Calculated properties

Nb10C7 in C2/m
functional: DFT (r2SCAN)
remark: metallic, and in good metals electrons carry most of the heat
Wiedemann–Franz electronic thermal conductivity at room temperature: 10 W/m-K
ratio of bulk modulus to shear modulus: 1.72
longitudinal sound velocity vL: 7.43 km s⁻¹
sound velocity vT (shear mode): 4.25 km s⁻¹
mean acoustic wave velocity: 4.72 km s⁻¹
Debye temperature: 598 K
minimum lattice thermal conductivity κ_min: 1.6 W/m-K

intermetallic TaRu3 in Pm-3m, No. 221
functional: DFT (r2SCAN)
remark: metallic, and in good metals electrons carry most of the heat
Wiedemann–Franz electronic thermal conductivity at room temperature: 57 W/m-K
ratio of bulk modulus to shear modulus: 2.18
longitudinal sound velocity vL: 5.91 km s⁻¹
sound velocity vT (shear mode): 3.15 km s⁻¹
mean acoustic wave velocity: 3.52 km s⁻¹
Debye temperature: 430 K
minimum lattice thermal conductivity κ_min: 1.1 W/m-K

Pd5InP in P4/mmm
functional: DFT (r2SCAN)
remark: metallic, and in good metals electrons carry most of the heat
Wiedemann–Franz electronic thermal conductivity at room temperature: 58 W/m-K
ratio of bulk modulus to shear modulus: 2.86
longitudinal sound velocity vL: 4.92 km s⁻¹
sound velocity vT (shear mode): 2.40 km s⁻¹
mean acoustic wave velocity: 2.70 km s⁻¹
Debye temperature: 322 K
minimum lattice thermal conductivity κ_min: 0.87 W/m-K

intermetallic CaLaMgGa in F-43m, No. 216
functional: DFT (r2SCAN)
remark: metallic, and in good metals electrons carry most of the heat
Wiedemann–Franz electronic thermal conductivity at room temperature: 23 W/m-K
ratio of bulk modulus to shear modulus: 1.53
longitudinal sound velocity vL: 4.28 km s⁻¹
sound velocity vT (shear mode): 2.53 km s⁻¹
mean acoustic wave velocity: 2.80 km s⁻¹
Debye temperature: 275 K
minimum lattice thermal conductivity κ_min: 0.57 W/m-K

intermetallic SrZn2InGa in I4mm, No. 107
functional: DFT (r2SCAN)
remark: metallic, and in good metals electrons carry most of the heat
electronic thermal conductivity at room temperature from the Wiedemann–Franz law (PBEsol): 42 W/m-K
ratio of bulk modulus to shear modulus: 1.98
longitudinal sound velocity vL: 3.87 km s⁻¹
sound velocity vT (shear mode): 2.13 km s⁻¹
mean acoustic wave velocity: 2.37 km s⁻¹
Debye temperature: 252 K
minimum lattice thermal conductivity κ_min: 0.57 W/m-K

L21 Co2MnSi
functional: DFT (r2SCAN)
remark: metallic, and in good metals electrons carry most of the heat
electronic thermal conductivity at room temperature from the Wiedemann–Franz law (PBEsol): 67 W/m-K
ratio of bulk modulus to shear modulus: 1.84
longitudinal sound velocity vL: 7.31 km s⁻¹
sound velocity vT (shear mode): 4.10 km s⁻¹
mean acoustic wave velocity: 4.57 km s⁻¹
Debye temperature: 613 K
minimum lattice thermal conductivity κ_min: 1.8 W/m-K
measured: Debye temperature = 520 K (calorimetric, low-temperature specific heat)

intermetallic Zr3Pt in Pm-3n, No. 223
functional: DFT (r2SCAN)
remark: metallic, and in good metals electrons carry most of the heat
electronic thermal conductivity at room temperature from the Wiedemann–Franz law (PBEsol): 10 W/m-K
ratio of bulk modulus to shear modulus: 4.55
longitudinal sound velocity vL: 4.29 km s⁻¹
sound velocity vT (shear mode): 1.77 km s⁻¹
mean acoustic wave velocity: 2.00 km s⁻¹
Debye temperature: 219 K
minimum lattice thermal conductivity κ_min: 0.59 W/m-K

Sc2InN in R-3m
functional: DFT (r2SCAN)
remark: metallic, and in good metals electrons carry most of the heat
Wiedemann–Franz electronic thermal conductivity at room temperature: 37 W/m-K
ratio of bulk modulus to shear modulus: 1.48
longitudinal sound velocity vL: 6.22 km s⁻¹
sound velocity vT (shear mode): 3.70 km s⁻¹
mean acoustic wave velocity: 4.10 km s⁻¹
Debye temperature: 474 K
minimum lattice thermal conductivity κ_min: 1.1 W/m-K